Simulation summary

rhombohedral palladium selenide Pd₃Se₂ (R32) was studied in r2SCAN+rVV10, where its elastic shear modulus equals 33 GPa and its Young's modulus E equals 90 GPa.
Within DFT-r2SCAN, rhombohedral Cd₄Te₃S (R3m) is found to have an E_f of -0.59 eV per atom.
tetragonal zinc scandium gallium oxide ZnScGaO₄ (110) (P4₃22) was studied in r2SCAN+rVV10 (remark: may be polar), where its E_surf equals 1.96 J/m².
Within DFT-r2SCAN, Sc3Ni2Zn3 (P-62m) is found to have a compression modulus of 95 GPa.
defect chalcopyrite cadmium gallium telluride (I-4) was studied in MPB, on r2SCAN+rVV10 with the gap of HSE06, where its minimum center-to-center spacing of two waveguides at a wavelength of 1550 nm equals 1238 nm.
rhombohedral gallium aluminum antimonide GaAlSb₂ (R3m) was studied in G0W0 from r2SCAN (with r2SCAN's spin-orbit coupling added), where its computed G0W0+SOC direct band gap equals 0.88 eV and its computed difference between the direct and fundamental band gaps (G0W0+SOC) equals 0.00 eV.
Within r2SCAN+U+rVV10, delafossite CuSmO₂ is found to have an average volume per atom of 16.4 Å³ per atom. In the lab, it shows a volume of 16.51 Å³/atom (diffraction).
Within r2SCAN+U, monoclinic VSiO₃ (C2/c) is found to have a mean free path at which the normalized cumulative κ_ph reaches 0.5 at 300 K in r²SCAN+U BTE calculations of 85.1 nm and a r2SCAN+U BTE 4ph share of heat-carrying phonon scattering at T = 300 K of 3.0 %.
trigonal V₂TbK₂RbO₈ (P-3m1) was studied in DFT-r2SCAN, where its ε_∞ equals 3.18, its lowest optical phonon frequency ω_opt(Γ) equals 42 cm-1 and its highest zone-centre vibrational frequency including the LO shift equals 994 cm-1.
rhombohedral Zn₂TeSe (R3m) was studied in DFT-HSE06, where its average volume per atom equals 26.1 Å³ per atom.
orthorhombic praseodymium rhenium silicide PrRe₂Si₂ (Imma) was studied in DFT-r2SCAN, where its electron-phonon resistivity at 300 K equals 41.3 μΩ·cm.
trigonal calcium ytterbium oxide Ca₂YbO₃ (10-13) (P-3m1) was studied in DFT-r2SCAN, where its E_surf equals 0.94 J/m².
Within DFT-r2SCAN, 2H delafossite silver aluminate is found to have an average volume per atom of 11.0 Å³ per atom. In experiments on AgAlO2 (P63/mmc), the volume is 11.09 Å³/atom (diffraction).
trigonal Fe-Al compound Fe₂Al (P-3m1) was studied in DFT-r2SCAN, where its E_f equals -0.23 eV per atom.
triclinic niobium molybdenum oxide Nb₂MoO₈ (P1) was studied in r2SCANh, where its net spin moment equals 0.00 Bohr magnetons per atom.
rhombohedral rhenium osmium silicide ReOs₃Si₄ (R3) was studied in the Boltzmann equation for a metal (r2SCAN, scaled by Ziman's formula, with PBEsol's spin-orbit correction), where its ρ_ph(77 K) from Ziman's formula (r2SCAN, with any SOC correction) equals 13.95 μΩ·cm.